First-principles data

formula, space group, case, theory, result, experimental value
orthorhombic As1 Cd2 In1 S2, Cmc21, (110)-oriented surface, r2SCAN+rVV10, surface formation energy 0.6 J m⁻², -
orthorhombic Al1 B6 Li1 Y1, Pmma, -, r2SCAN, volume per atom 10 Å3/atom, -
cubic Hg1 Mg3 Te4, P-43m, -, r2SCAN+rVV10, shear modulus of elasticity 13 GPa; Young modulus 35 GPa, -
Mg1 O1, -, -, r2SCAN, B_0 167 GPa, bulk modulus 163.1 GPa (experimental value quoted from Sinogeikin and Bass)
OsInGa2, P-421m, -, HSE06, theoretical E_g (direct) 1.22 eV, -
orthorhombic Mg3 N2, Pbcn, (001)-oriented surface, r2SCAN, surface formation energy 1.6 J m⁻², -
PbSnS2, R3m, wavelength: 248, HSE06 with independent particles, linear absorption coefficient at a wavelength of 248 nm from HSE06 hybrid-functional bands 134.34 per μm; HSE06 high-frequency dielectric constant in the independent-particle approximation 15.05, -
tetragonal Co8 Fe4 Ga1 Mn3, P4/mmm, -, r2SCAN, shear modulus of elasticity 119 GPa; Young modulus 297 GPa, -